Simulation summary

Task: estimate the DFT (PBE) result for BaNaP (No. 189).
Answer: computed E_gap 0.91 eV

Q: What does r2SCAN+U give for Cr2Ba2RbF11 (No. 139)?
A: The crystallographic density D_x is 4.17 g/cc.

Q: What does r2SCAN meta-GGA give for Zn4Mg3Pr (No. 123) (remark: 4f moments left out)?
A: The magnetic moment is 0.00 Bohr magnetons per atom.

Q: What does an optimally tuned hybrid (PBE-based, with a spin-orbit correction) give for AlCuNa2P2 (No. 72)?
A: The computed smallest vertical gap minus fundamental gap at the optimally tuned hybrid level is 0.19 eV.

Q: What does HSE06 hybrid DFT give for ScAlN2 (P3m1)?
A: The magnetic moment is 0.00 Bohr magnetons per atom.

Q: What does r2SCAN meta-GGA give for FeNpSi2 (No. 63)?
A: The crystallographic density D_x is 8.59 g/cc, the ΔE vs. competing phases is 72 meV/atom, the cohesive energy per atom is 5.03 eV/atom and the DOS(E_F) is 0.74 per eV per atom.

Q: What does DFT (PBE) give for SmTiSi (P4/nmm)?
A: The G-modulus is 37 GPa and the Young's modulus (Y) is 97 GPa.

Task: estimate the HSE06 hybrid DFT result for CuLi5O2S (No. 123).
Answer: computed direct gap E_g^dir 3.76 eV

Task: estimate the r2SCAN meta-GGA result for GaCsH2 (No. 63).
Answer: crystallographic density D_x 3.77 g/cc, ΔE vs. competing phases 18 meV/atom and cohesive energy per atom 2.36 eV/atom

Task: estimate the r2SCAN meta-GGA result for BaCa2O6 (No. 193).
Answer: ε_∞ (r2SCAN) 3.05

Task: estimate the r2SCAN meta-GGA result for thenardite-type cadmium orthosilicate.
Answer: magnetic moment 0.00 Bohr magnetons per atom

Task: estimate the r2SCAN+rVV10 result for TaCs3S4 (No. 36).
Answer: cell volume per atom 36.0 A^3/atom
Measurements on TaCs3S4 (Pnma) find a volume of 35.46 Å³/atom (153 K, diffraction).

Q: What does HSE06 hybrid DFT give for PbSr4O5 (No. 11)?
A: The computed E_gap is 3.79 eV.

Q: What does r2SCAN+U give for B1 cerium arsenide?
A: The crystallographic density D_x is 6.21 g/cc.

Q: What does r2SCAN+U give for BeMn2O4 (P21/c)?
A: The crystallographic density D_x is 4.58 g/cc.

Q: What does r2SCAN+rVV10 give for ZnBi2Te4 (No. 160)?
A: The computed difference between the minimum direct gap and the fundamental band gap of the freestanding monolayer is 0.00 eV, the single-layer E_vac − E_VBM (E_vac − E_F for a metal) is 5.50 eV, the work function difference ΔΦ between the two faces of a free-standing layer is 1.20 eV, the computed E_g(monolayer) − E_g(bulk) is -0.04 eV and the isolated-layer net areal moment density m/A is 0 μB per nm².